First-principles data

NaU2O2Br6 (Immm)
functional: r2SCAN+rVV10
mass per unit volume: 5.30 g/cm^3
energy relative to competing phases: 22 meV atom⁻¹
E_coh: 4.63 eV atom⁻¹

HoHg2 (P-62m)
functional: PBEsol
volume: 22.7 Å³/atom
experimental value: HoHg2 (P6/mmm): volume 23.07 Å³/atom (diffraction)